First-principles data

According to rev-vdW-DF2, Al$_2$NP [R3m] has a volume of 15 Å³/atom.

At the MACE-MPA-0 (machine-learned potential) level, the Sc-Hf-Al compound Sc$_3$HfAl$_8$ [P3m1] shows a volume of 18 Å³/atom.

According to MACE-MPA-0 (machine-learned potential), the Ba-In compound BaIn$_2$ [Imma] (ε$_{biax}$ = -1.5% in the (001) plane) has a volume of 33 Å³/atom.

At the r2SCAN meta-GGA level, SrCaNBr [P-3m1] shows a volume of 22 Å³/atom.

According to MACE-MPA-0 (machine-learned potential), the Ti-Cu compound Ti$_3$Cu [Pm-3n] has a volume of 16 Å³/atom. In experiments on Ti3Cu (P4/mmm), the volume is 15.53 Å³/atom (diffraction).

According to Stillinger-Weber (force field), wurtzite ZnSe [P63mc] (-3% biaxial strain in the (10-10) plane) has a volume of 22 Å³/atom. When unstrained ZnSe (P63mc) is measured, the volume is 22.39 Å³/atom (diffraction).

At the DFT-LDA level, the V-Pd-Cu compound V$_3$PdCu [I4mm] shows a volume of 13 Å³/atom.

At the DFT (PBEsol) level, the Lu-Ru-Sn compound LuRuSn [P4/nmm] shows a volume of 21 Å³/atom.

According to DFT (PBEsol), Mg4Te3S [Cm] has a volume of 30 Å³/atom.

At the MS0 level, Cd$_4$SnS$_5$ (cadmium tin sulfide) [I4/mmm] (at 2 GPa) shows a volume of 21 Å³/atom.

According to HSE06 hybrid DFT, Cr4AlInB4 [C2/m] has a volume of 10 Å³/atom.

At the rVV10 level, GeBi$_2$Te$_4$ [R-3m] (uniaxially strained by -1.2% along [1-100]) shows a volume of 34 Å³/atom. Experiment gives unstrained GeBi2Te4 (R-3m) a volume of 29.61 Å³/atom (diffraction).

According to WC, diindium tritelluride [I4$_1$md] has a volume of 41 Å³/atom. Experiment gives In2Te3 (F-43m) a volume of 35.18 Å³/atom (diffraction).

At the DFT-LDA level, Pd [Fm-3m] shows a volume of 14 Å³/atom. In the lab, it shows a volume of 14.71 Å³/atom (diffraction).

According to HSE06 hybrid DFT, Li3LuAs2 [C2/m] has a volume of 17 Å³/atom.

At the optPBE-vdW level, ilmenite-type MgGeO3 [R-3] shows a volume of 10 Å³/atom. Experiment gives it a volume of 9.67 Å³/atom (diffraction).

At the AM05 level, HfCoGe$_2$Si$_2$ [R3m] shows a volume of 16 Å³/atom.

According to HISS+SOC, TaNbSi$_3$C$_5$ [P3m1] (at 6 GPa) has a volume of 11 Å³/atom.

At the PET-OMat-S (machine-learned potential) level, the Zr-Ti-Zn compound ZrTiZn$_4$ [F-43m] (ε$_{biax}$ = +2.25% in the (001) plane) shows a volume of 16 Å³/atom.

At the DFT (PBEsol) level, the W-Pt-Ir compound W$_2$PtIr [Amm2] shows a volume of 15 Å³/atom.

At the r2SCAN meta-GGA level, In$_4$BSb$_5$ [Imm2] (ε$_{biax}$ = +1% in the (001) plane) shows a volume of 32 Å³/atom.

At the PET-MAD-S 1.6 (machine-learned potential) level, Al$_2$AsSb [P-4m2] shows a volume of 26 Å³/atom.

At the r2SCAN meta-GGA level, Sr2CAs2ClBr [Cm] shows a volume of 30 Å³/atom.

At the r2SCAN meta-GGA level, ZnTaF$_6$ (zinc tantalum fluoride) [P312] shows a volume of 13 Å³/atom.

According to r2SCAN meta-GGA, Zn$_4$OTe$_3$ [P-43m] has a volume of 23 Å³/atom.

At the PET-MAD-S 1.6 (machine-learned potential) level, GaAl$_2$P$_2$Sb [I-4m2] (at 4 GPa) shows a volume of 22 Å³/atom.

According to OFR2, HfZrO$_2$ (hafnium zirconium oxide) [P321] has a volume of 12 Å³/atom.

At the DFT (PBEsol) level, the Mg-Sc-Pd compound Mg$_2$ScPd [F-43m] shows a volume of 18 Å³/atom.

According to r2SCAN meta-GGA, the Mg-Al-Sn compound Mg$_6$AlSn [P4/mmm] has a volume of 21 Å³/atom.

At the DFT (PBEsol) level, the Ba-Pd-Cd-Ga compound BaPdCdGa [R3m] shows a volume of 26 Å³/atom.

At the DFT (PBEsol) level, YAl2 [P6/mmm] shows a volume of 20 Å³/atom.

According to DFT (PBEsol), Hf$_3$N (hafnium nitride) [R-3c] has a volume of 17 Å³/atom.